First-principles data

PBE+D3(BJ) predicts that HfSrTe6 in Amm2 has an atomic volume of 29.0 Å3/atom.
r²SCAN gives tin at the scandium position in thortveitite (scandium disilicate) (site fraction 1/10) (remark: doubtful: it includes the strain energy of another functional's geometry) a substitution energy of 7.11 eV.
Measurements on CdO (Fm-3m) find a formation enthalpy of -61.7 kcal/mol, or -1.34 eV/atom (monteponite, 298 K). AM05 gives rock-salt cadmium oxide (remark: doubtful: it includes the strain energy of another functional's geometry) a formation energy of -0.96 eV per atom.
r²SCAN gives the (100) surface of PdSn in Pnma (12.2 Å film) a work function φ of 4.45 eV.
GGA-PBEsol gives AlHg2In3Te8 in C2 an effective mass of electrons of 0.08 m_e.
GGA-PBEsol predicts that the (100) face of tetragonal palladium(II) fluoride (12.0 Å slab) has an average nearest-neighbor distance of 2.090 angstrom, a slab thickness between the outermost nuclei of 11.59 angstrom and a shortest interatomic contact of 2.072 angstrom.
GGA-PBE predicts that Ti substituting for Mo in WMoCuAl5 in P4/mmm (1 in 4) has a substitution energy of 0.03 eV.
Experimentally, bulk Mn3Pt (cubic L1_2, Pm-3m) has a band gap of 0 eV (metallic, no gap). LDA gives the (0001) face of Mn3Pt in P63/mmc (4.0 Å slab) (remark: doubtful) a calculated energy band gap of 0.00 eV.
When TiSi2 (Fddd) is measured, the work function is 3.95 eV. r2SCAN+rVV10 predicts that the (001) face of C49 titanium disilicide in Cmcm (8.9 Å slab) has a work function φ of 4.61 eV.
GGA-PBEsol predicts that oxygen at the arsenic position (site 4 of 4) in Al3As4B in P3m1 (site fraction 1/16) has an a of 3.787 angstrom, a c of 12.65 angstrom, a doped-site bond distance d_avg, averaged over the 4 nearest neighbours of 2.049 angstrom and a lattice volume change on a per-atom basis of -4.358 %.
SevenNet-l3i5 (machine-learned potential) predicts that AsGa2InP2 in Cm has an elastic Debye temperature θD of 320.2 K.
GGA-PBEsol predicts that HfS8Ti2Zr in P1 (remark: doubtful: it includes the strain energy of another functional's geometry) has a mixing energy relative to HfTiS4 and ZrTiS4 in the Pc structure of 0.216 meV per atom.
GGA-PBE predicts that a (100) film of Ga2O3 (about 12 Å thick, with In for the outermost Ga) has a valence band maximum below the vacuum level of 6.68 eV.
r²SCAN predicts that Cs3Bi2AsF18 in P-3 has a formation energy of -2.49 eV per atom.
GGA-PBEsol predicts that a sheet of C4Ge3Sn has a formation energy of 1.06 eV per atom.
GGA-PBEsol predicts that the (010) surface of In2Ga2P3Bi in Cm (4.1 Å film) has an E_surf of 0.43 J m-2.
LDA predicts that a sheet of alpha-SnO in P4/nmm (2 layers) has an energy of cleavage of 0.49 J m-2.
PBE+D4 predicts that the (001) face of AuGa in Pnma (6.5 Å slab) (remark: doubtful: it includes the strain energy of another functional's geometry) has an E_surf of 1.13 J m-2.
GGA-PBE gives the (010) surface of ZrTi5N6 in C2/m (9.2 Å film) a D(E) averaged from about 0.2 eV below to about 0.2 eV above EF of 0.381 states/eV per atom.
LDA gives silicon at the gallium position (site 2 of 3) in a sheet of gallium telluride (GaTe) (doped with 16.7% silicon) (remark: doubtful) a work function φ of 3.36 eV.
GGA-PBEsol gives Co3FeSi4 in R3 a highest spin moment of any atom of 0.368 Bohr magnetons.
Experiment gives InN (P63mc) an electron affinity of 5.8 eV (approximate value). r2SCAN+D4 predicts that the (001) face of rock-salt indium nitride (18.6 Å slab) has an EA of 4.28 eV.
GGA-PBE gives carbon at the nitrogen position (site 1 of 8) in Ge3N8Si3 in Pm (site fraction 1/16) a total magnetization of the cell of 1 Bohr magnetons and a highest spin moment of any atom of 0.397 Bohr magnetons.
HSE gives a sheet of BC8 (intermediate defect pair) (remark: doubtful: the moment doesn't fit the electron count, so bands are partly filled on this k-mesh) a calculated energy gap between occupied and unoccupied states of 0.000 eV, a total magnetization of the cell of 1 Bohr magnetons and a highest spin moment of any atom of 0.084 Bohr magnetons.
GGA-PBEsol gives the (11-20) face of Ge3Si2Sn in P3m1 (H-terminated 4.0 Å slab) a surface energy γ relative to the bulk crystal and gas-phase H2 of 0.231 J m-2.
PET-OMat-S (machine-learned potential) gives the (100) face of orthorhombic nickel germanide in Pnma (5.3 Å slab) an E_surf of 1.52 J m-2.
PBE0 gives a sheet of GaInSSe in R3m (3 monolayers) (remark: doubtful) a valence band maximum below the vacuum level of 5.59 eV.
Experimentally, HfN (Fm-3m) has a work function of 3.7 eV. GGA-PBE predicts that the (001) face of rock-salt hafnium nitride in Fm-3m (9.0 Å slab) has a work function φ of 2.22 eV.
GGA-PBE gives arsenic at the silicon position in CaSiSr in Pnma (doped with 25% arsenic) (remark: doubtful) a total magnetization of the cell of 0.200 Bohr magnetons and a highest spin moment of any atom of 0.041 Bohr magnetons.
GGA-PBE predicts that a neutral lithium vacancy defect (next to 6 Li and 4 N) in Li16N8Nb2O in R-3 (27-atom supercell) has a mean outward displacement of first-shell atoms from the defect site of -0.081 angstrom and a maximum change in position of a host atom of 0.220 angstrom.
r²SCAN gives a neutral titanium vacancy defect in HfN4Ti3 in Pm-3m (32-atom host supercell, chemical potentials taken from the elemental phases) a ΔEf of 2.83 eV.
HSE predicts that a substitutional phosphorus impurity in diamond (carbon) (site fraction 1/54) (remark: doubtful) has a total magnetization of the cell of 0.215 Bohr magnetons and a highest spin moment of any atom of 0.003 Bohr magnetons.